DFT results

[r2SCAN0] orthorhombic magnesium orthotitanate (Mg2TiO4) (Imma, no. 74), -0.8% biaxial strain parallel to (010): calculated smallest direct gap = 6.227 eV
[rev-vdW-DF2] monoclinic SSeSi (P2_1/c, no. 14), -1% strain applied along the [001] axis: median optical transition energy E_med = 5.925 eV, elastic strain energy = 0.422 meV/atom, uniaxial normal stress (compression negative) = -0.498 GPa
[PBEsol+DMFT] hexagonal manganese germanide Mn3Ge (P6_3/mmc, no. 194), +2.4% strain applied along the [1-100] axis: largest screened d-shell local moment in the paramagnetic phase = 1.652 μ_B, largest instantaneous d-shell moment m_inst = 2.483 μ_B
[PBEsol+D3(BJ)+SOC] orthorhombic iridium monoboride (IrB) (Cmcm, no. 63), +1.5% biaxial strain parallel to (010): near-Fermi-level density of states (DOS, window half-width ≈ 0.2 eV) = 0.117 states/eV per atom, elastic strain energy = 8.340 meV/atom, average in-plane normal stress (+ tensile, − compressive) = 8.186 GPa
[HSE06+D3(BJ)] trigonal ordered SnS0.2SeTe0.8 (P3m1, no. 156), -1% biaxial strain parallel to (0001): calculated band-gap energy = 0.00 eV
[N12] C6ClI2N3O6 (C2) (remark: doubtful): electron band mass = 5.52 m_0
[PBEsol] rhombohedral Mo3Co3Ru intermetallic (R3m, no. 160), at 8 GPa: near-Fermi-level density of states (DOS, window half-width ≈ 0.2 eV) = 1.211 states/eV per atom, spin polarization near the Fermi level = -6.97 %, largest local spin magnetic moment μ_spin = 0.784 μ_B
[PET-OMat-S (machine-learned potential)] hexagonal Lu3RuGa2Zn3 intermetallic (P-62m, no. 189), at the lattice parameters of Sc3RuGa2Zn3: VRH shear modulus G = 36.41 GPa, isotropic Young's modulus in the Voigt–Reuss–Hill (VRH) scheme = 98.47 GPa, elastic stiffness constant C11 = 141.0 GPa, elastic stiffness constant C12 = 79.42 GPa, elastic stiffness constant C13 = 104.6 GPa, elastic stiffness constant C33 = 153.3 GPa
[SOGGA11] orthorhombic ordered Hg0.4Cd0.6Se0.8Te0.2 (Imm2, no. 44), -2% biaxial strain parallel to (100): elastic strain energy = 6.298 meV/atom, average in-plane normal stress (+ tensile, − compressive) = -1.334 GPa
[PBEsol] orthorhombic Fe7Ni intermetallic (Pmmm, no. 47): net magnetic moment μ = 2.12 μ_B/atom
[HSE06] rhombohedral ordered AlP0.2Sb0.8 (R3m, no. 160), +1% biaxial strain parallel to (0001): calculated smallest direct gap = 0.897 eV, hole eff. mass (directional harmonic avg.) = 0.222 m_0, elastic strain energy = 2.172 meV/atom, average in-plane normal stress (+ tensile, − compressive) = 1.274 GPa
[WC] Ba2PbS3 (P-3m1): atomic volume = 29.8 Å³ per atom
[HSE06+D3] monoclinic InS2Sb3Te4 (Pm, no. 6), -2% biaxial strain parallel to (001): longest In bond length in the first coordination shell = 3.446 Å, strain perpendicular to the (001) plane = 2.069 %
[PBEsol] orthorhombic BaAg2Al intermetallic (Cmcm, no. 63): near-Fermi-level density of states (DOS, window half-width ≈ 0.2 eV) = 0.646 states/eV per atom
[MS-PBEl] monoclinic indium bismuth antimonide In2BiSb (P2_1/m, no. 11) (remark: doubtful): near-Fermi-level density of states (DOS, window half-width ≈ 0.2 eV) = 0.295 states/eV per atom
[M06-SX] rhombohedral calcium tungsten oxide (CaWO4) (R-3m, no. 166), at the lattice parameters of CaUO4: calculated smallest direct gap = 3.416 eV
[HSE06+D3] HfSe3 (P21/m), +1.5% uniaxial strain along [010]: cell parameter a = 5.354 Å, length of lattice vector b = 3.765 Å, lattice constant c = 9.557 Å, theoretical density = 7.220 g/cc, average nearest-neighbor distance = 2.524 Å, minimum distance from Se to its nearest neighbors = 2.342 Å; vs measured: HfSe3 (P21/m): a = 5.379 Å (295 K, powder X-ray diffraction, on the paper's own axes)
[HSE06] monoclinic Mg3O8Si2Sn (C2/m, no. 12): atomic volume = 12.1 Å³ per atom
[PBEsol] tetragonal chromium nickel arsenide CrNi6As (P4/mmm, no. 123): formation energy from the elements = -0.11 eV atom⁻¹
[HSE06+D3] C4H12Br4CuN2 (C2/c), at 12 GPa (remark: without LO-TO splitting): top zone-centre optical mode = 3306 cm-1
[r²SCAN] tetragonal strontium tungstate, -1.2% biaxial strain parallel to (110): elastic strain energy = 2.191 meV/atom, average in-plane normal stress (+ tensile, − compressive) = -1.612 GPa
[rev-vdW-DF2] monoclinic zirconium tantalum tin sulfide ZrTaSnS6 (Cm, no. 8), +1% biaxial strain parallel to (001): near-Fermi-level density of states (DOS, window half-width ≈ 0.2 eV) = 0.271 states/eV per atom, elastic strain energy = 0.960 meV/atom, average in-plane normal stress (+ tensile, − compressive) = 0.756 GPa
[PBEsol] W6CoMn2Ni3 (P4mm): calculated band-gap energy = 0.00 eV
[PBEsol] orthorhombic ZrTaMo4 intermetallic (Cmmm, no. 65): formation energy from the elements = -0.11 eV atom⁻¹